Calculated properties

Within TASK, 2H-barium manganese trioxide [P63/mmc, hexagonal] (remark: not the ground state) is found to have a net spin moment of 0.60 μB per atom. rhombohedral moly disulfide was studied in MACE-MPA-0+D3(BJ) (machine-learned potential), where its volume per atom equals 17.5 Å³ per atom. Experiment gives MoS2 (R3m) a volume of 17.61 Å³/atom (diffraction).